{"formula": "C12H8N2O4", "sg": "P-1, triclinic", "case": "at a pressure of 1 GPa", "xc": "rVV10", "atomic volume [Å³ per atom]": 9, "experimental value": "C12H8N2O4 (P-1) at ambient pressure: volume 9.78 Å³/atom (298 K, diffraction)"}